As measured, FeSn2 (I4/mcm) has an ordered moment of 1.64 μB (C16 (CuAl2 type), for Fe, 5 K). Calculations on FeSn2 (I4/mcm) with r2SCAN yield a maximum local moment m_max of 2.50 Bohr magnetons, a saturation magnetic polarisation J_s of 0.00 T, an abs(P(E_F)) of 0.00 % and an energetic preference for ferromagnetism over the lowest-lying alternative ordering of -63 meV per magnetic atom.

Calculations on rhombohedral FeCo6 (R-3) with r2SCAN+rVV10 yield a maximum local moment m_max of 2.87 Bohr magnetons, a saturation magnetic polarisation J_s of 2.09 T, an abs(P(E_F)) of 65 % and an energetic preference for ferromagnetism over the lowest-lying alternative ordering of 178 meV per magnetic atom.

With optB86b-vdW, we obtain for cubic Ti3Mn (Fm-3m) (remark: the magnetic order is undecided) a maximum local moment m_max of 0.90 Bohr magnetons, a saturation magnetic polarisation J_s of 0.32 T, an abs(P(E_F)) of 14 % and an energetic preference for ferromagnetism over the lowest-lying alternative ordering of -2 meV per magnetic atom.

With r2SCAN, we obtain for orthorhombic HoMnAl (Imma) (remark: 4f moments left out) a maximum local moment m_max of 3.75 Bohr magnetons, a saturation magnetic polarisation J_s of 0.00 T, an abs(P(E_F)) of 0.00 % and an energetic preference for ferromagnetism over the lowest-lying alternative ordering of -61 meV per magnetic atom.

Calculations on monoclinic Ca2GeVO6 (P2_1/c) with r2SCAN+U yield a maximum local moment m_max of 0.80 Bohr magnetons, a saturation magnetic polarisation J_s of 0.11 T and an energetic preference for ferromagnetism over the lowest-lying alternative ordering of 3 meV per magnetic atom.

As measured, YbVO3 (Pnma) has an ordered moment of 1.2 μB (distorted perovskite, for V, 4.2 K, neutron diffraction). With r2SCAN, we obtain for orthorhombic YbVO3 (Pnma) a maximum local moment m_max of 1.24 Bohr magnetons and a saturation magnetic polarisation J_s of 0.21 T.

With r2SCAN+U, we obtain for monoclinic La2Ni2O5 (C2/c) a maximum local moment m_max of 1.62 Bohr magnetons, a saturation magnetic polarisation J_s of 0.00 T and an energetic preference for ferromagnetism over the lowest-lying alternative ordering of -25 meV per magnetic atom.

With r2SCAN, we obtain for tetragonal MnPd4Au3 (I4/mmm) a maximum local moment m_max of 4.34 Bohr magnetons, a saturation magnetic polarisation J_s of 0.00 T, an abs(P(E_F)) of 0.00 % and an energetic preference for ferromagnetism over the lowest-lying alternative ordering of -29 meV per magnetic atom.

In experiments on LiCrMo2O8 (P-1), the ordered moment is 2.3 μB (for Cr, low-temperature neutron diffraction). Calculations on LiCrMo2O8 (P-1) with r2SCAN+U yield a maximum local moment m_max of 2.38 Bohr magnetons, a saturation magnetic polarisation J_s of 0.00 T and an energetic preference for ferromagnetism over the lowest-lying alternative ordering of -4 meV per magnetic atom.

With r2SCAN+U, we obtain for CaLa2CoO6 (P21/c) (remark: the magnetic order is undecided) a maximum local moment m_max of 1.03 Bohr magnetons, a saturation magnetic polarisation J_s of 0.09 T and an energetic preference for ferromagnetism over the lowest-lying alternative ordering of 0.0 meV per magnetic atom.

In experiments on MnScO3 (hexagonal, P63cm), the ordered moment is 4 μB (for Mn, 4.2 K, approximate). Calculations on monoclinic MnScO3 (P2_1/c) with r2SCAN yield a maximum local moment m_max of 3.21 Bohr magnetons, a saturation magnetic polarisation J_s of 0.00 T and an energetic preference for ferromagnetism over the lowest-lying alternative ordering of -12 meV per magnetic atom.

Calculations on monoclinic Bi5Zr2O12 (C2/m) with r2SCAN (remark: the magnetic order is undecided) yield a maximum local moment m_max of 0.15 Bohr magnetons, a saturation magnetic polarisation J_s of 0.04 T, an abs(P(E_F)) of 5 % and an energetic preference for ferromagnetism over the lowest-lying alternative ordering of 4 meV per magnetic atom.

With r2SCAN, we obtain for tetragonal Ba2MnZn2As2O2 (I4/mmm) (remark: the magnetic order is undecided) a maximum local moment m_max of 4.00 Bohr magnetons, a saturation magnetic polarisation J_s of 0.33 T, an abs(P(E_F)) of 46 % and an energetic preference for ferromagnetism over the lowest-lying alternative ordering of -3 meV per magnetic atom.

In the lab, Cu2MnAl (Fm-3m) shows an ordered moment of 4 μB (Heusler, for Mn) and a saturation magnetisation of 0.912 T (0 K). Calculations on Cu2MnAl Heusler alloy (Fm-3m) with r2SCAN yield a maximum local moment m_max of 3.74 Bohr magnetons, a saturation magnetic polarisation J_s of 0.86 T, an abs(P(E_F)) of 9 % and an energetic preference for ferromagnetism over the lowest-lying alternative ordering of 95 meV per magnetic atom.

With r2SCAN, we obtain for trigonal Co7Ni2 (P-31m) a maximum local moment m_max of 2.04 Bohr magnetons, a saturation magnetic polarisation J_s of 1.73 T, an abs(P(E_F)) of 71 % and an energetic preference for ferromagnetism over the lowest-lying alternative ordering of 103 meV per magnetic atom.

Calculations on rhombohedral Al6IrO12 (R-3) with r2SCAN yield a maximum local moment m_max of 1.07 Bohr magnetons, a saturation magnetic polarisation J_s of 0.00 T and an energetic preference for ferromagnetism over the lowest-lying alternative ordering of -26 meV per magnetic atom.

With r2SCAN+rVV10, we obtain for cubic K2TcBr6 (Fm-3m) a maximum local moment m_max of 2.20 Bohr magnetons, a saturation magnetic polarisation J_s of 0.00 T and an energetic preference for ferromagnetism over the lowest-lying alternative ordering of -16 meV per magnetic atom.

With r2SCAN, we obtain for cubic V2MoRu (F-43m) a maximum local moment m_max of 0.76 Bohr magnetons, a saturation magnetic polarisation J_s of 0.00 T, an abs(P(E_F)) of 49 % and an energetic preference for ferromagnetism over the lowest-lying alternative ordering of -10 meV per magnetic atom.

Calculations on monoclinic Ca6AlCr3Si6O24 (C2/c) with r2SCAN+U yield a maximum local moment m_max of 2.45 Bohr magnetons, a saturation magnetic polarisation J_s of 0.08 T and an energetic preference for ferromagnetism over the lowest-lying alternative ordering of -1 meV per magnetic atom.

Calculations on NaO3 (Imm2) with r2SCAN yield a maximum local moment m_max of 0.30 Bohr magnetons, a saturation magnetic polarisation J_s of 0.00 T and an energetic preference for ferromagnetism over the lowest-lying alternative ordering of -6 meV per magnetic atom.

Experiment gives Ho2Mn2O7 (Fd-3m) a saturation moment per atom of 1.127 μB (powder, SQUID saturation magnetisation at 5 K). Calculations on pyrochlore Ho2Mn2O7 with r2SCAN+U (remark: 4f moments left out) yield a maximum local moment m_max of 2.70 Bohr magnetons, a saturation magnetic polarisation J_s of 0.58 T and an energetic preference for ferromagnetism over the lowest-lying alternative ordering of 5 meV per magnetic atom.

Calculations on monoclinic FeCoSi (C2/m) with r2SCAN (remark: the magnetic order is undecided) yield a maximum local moment m_max of 2.91 Bohr magnetons, a saturation magnetic polarisation J_s of 0.00 T and an abs(P(E_F)) of 0.00 %.

Calculations on VZn2 (Cmmm) with r2SCAN+rVV10 yield a maximum local moment m_max of 1.68 Bohr magnetons, a saturation magnetic polarisation J_s of 0.00 T, an abs(P(E_F)) of 0.00 % and an energetic preference for ferromagnetism over the lowest-lying alternative ordering of -106 meV per magnetic atom.

Calculations on orthorhombic Sc4C2As (Cmcm) with PBEsol (remark: the magnetic order is undecided) yield a maximum local moment m_max of 0.13 Bohr magnetons, a saturation magnetic polarisation J_s of 0.08 T and an abs(P(E_F)) of 9 %.

With r2SCAN+U, we obtain for rhombohedral SnV6O12 (R-3) (remark: the magnetic order is undecided) a maximum local moment m_max of 1.36 Bohr magnetons, a saturation magnetic polarisation J_s of 0.61 T and an abs(P(E_F)) of 100 %.

Calculations on Fe2Zn3 (I4/mmm) with r2SCAN+rVV10 yield a maximum local moment m_max of 2.75 Bohr magnetons, a saturation magnetic polarisation J_s of 0.94 T, an abs(P(E_F)) of 41 % and an energetic preference for ferromagnetism over the lowest-lying alternative ordering of 21 meV per magnetic atom.

With r2SCAN, we obtain for Sr3Cu2Si3 (Amm2) (remark: the magnetic order is undecided) a maximum local moment m_max of 0.02 Bohr magnetons, a saturation magnetic polarisation J_s of 0.03 T and an abs(P(E_F)) of 32 %.

Calculations on monoclinic VO2 (C2) with HSE06 (remark: the magnetic order is undecided) yield a maximum local moment m_max of 0.76 Bohr magnetons, a saturation magnetic polarisation J_s of 0.34 T and an energetic preference for ferromagnetism over the lowest-lying alternative ordering of 1 meV per magnetic atom.

With r2SCAN+rVV10, we obtain for La3TiO (Pm-3m) a maximum local moment m_max of 1.92 Bohr magnetons, a saturation magnetic polarisation J_s of 0.00 T, an abs(P(E_F)) of 0.00 % and an energetic preference for ferromagnetism over the lowest-lying alternative ordering of -127 meV per magnetic atom.

With r2SCAN, we obtain for MnCoGa (P3m1) (remark: the magnetic order is undecided) a maximum local moment m_max of 3.29 Bohr magnetons, a saturation magnetic polarisation J_s of 0.33 T, an abs(P(E_F)) of 62 % and an energetic preference for ferromagnetism over the lowest-lying alternative ordering of -17 meV per magnetic atom.

With r2SCAN, we obtain for rhombohedral V7Co6 (R-3m) a maximum local moment m_max of 0.93 Bohr magnetons, a saturation magnetic polarisation J_s of 0.00 T, an abs(P(E_F)) of 0.00 % and an energetic preference for ferromagnetism over the lowest-lying alternative ordering of -9 meV per magnetic atom.

Calculations on monoclinic Gd2Mo3O12 with r2SCAN (remark: the magnetic order is undecided) yield a maximum local moment m_max of 6.88 Bohr magnetons, a saturation magnetic polarisation J_s of 0.70 T and an energetic preference for ferromagnetism over the lowest-lying alternative ordering of 0.0 meV per magnetic atom.